Calculated properties

- FeCrO$_4$, two-dimensional structure: WC E$_f$ -1.50 eV/atom
- Cs$_2$LiGaI$_6$ in P4/mmm, #123: WC E$_f$ -1.43 eV/atom
- LuIn3 in Pm-3m: DFT (PBE) density of states N(E) averaged over approximately E$_F$ ± 0.2 eV 0.412 states/eV per atom
- Na3NbO8 in I-42m: DFT (PBE) (remark: doubtful) direction-averaged hole mass m$_h$ (harmonic mean) 5.683 m₀
- V$_2$O$_5$ in R$\bar{3}$m, #166: DFT (PBE) computed minimum vertical band gap 1.960 eV; vs observed: V2O5 (Pmmn): smallest direct gap 2.3 eV (powder, diffuse reflectance)
- ordered W$_{0.25}$Mo$_{0.75}$O$_3$, two-dimensional structure, biaxially strained in plane by -1%: HSE06@PBE (remark: doubtful) E$_{vac}$ − E$_{CBM}$ 6.70 eV
- BaTiO$_3$ in Pm$\bar{3}$m, #221, with the lattice vectors of PbTiO$_3$: DFT (PBEsol) computed minimum vertical band gap 1.923 eV; vs observed: unstrained BaTiO3 (Pm-3m): band gap 3.41 eV (thermal gap from high-temperature equilibrium conductivity (above 600 C), conductivity minimum vs PO2)
- InAl5N6 in Cm: PBEsol+D3(BJ) direction-averaged hole mass m$_h$ (harmonic mean) 0.846 m₀
- α-Mg$_3$Bi$_2$: r2SCAN meta-GGA lowest q = 0 optical phonon frequency ν$_{opt}$ (minus sign if imaginary) 57.40 1/cm
- ScInAl2As4 in P3m1, +1.5% biaxial strain in the (0001) plane: DFT-LDA direction-averaged hole mass m$_h$ (harmonic mean) 0.311 m₀, energy difference ΔE with respect to the unstrained lattice 3.762 meV/atom, average in-plane stress (tensile positive) 1.628 GPa
- Ga$_8$Te$_2$Se$_3$S$_3$ in P3m1, #156: PET-MAD-S 1.6+D3(BJ) (machine-learned potential) (remark: without LO-TO splitting) highest optical phonon frequency at Γ 331 1/cm
- Bi$_2$Sb$_2$SeTe$_5$ in R3m, #160, -0.75% (0001) biaxial strain: PBE+D3(BJ) a-axis lattice constant 4.253 Å, c-axis length 60.07 Å, density ρ 7.298 g/cm^3, mean nearest-neighbour (NN) spacing 3.033 Å, minimum first-shell coordination distance d$_{min}$ of Se 3.008 Å, maximum first-shell bond length around selenium 3.069 Å
- In$_2$Al$_3$BN$_6$ in Cm, #8: DFT-LDA (remark: doubtful: it includes the strain energy of another functional's geometry) E$_f$ -0.99 eV/atom
- Hf2SnGeO8 in Immm: DFT (PBE) computed band gap E$_g$ 2.07 eV
- Mn$_9$CrV$_2$O$_{16}$ in C2/m, #12: r2SCAN meta-GGA maximum atom-resolved spin moment 4.530 μ_B
- BaZrPI in R3m, #160, -1.6% (10$\bar{1}$0) biaxial strain: DFT (PBEsol) (remark: doubtful) density of states N(E) averaged over approximately E$_F$ ± 0.2 eV 0.352 states/eV per atom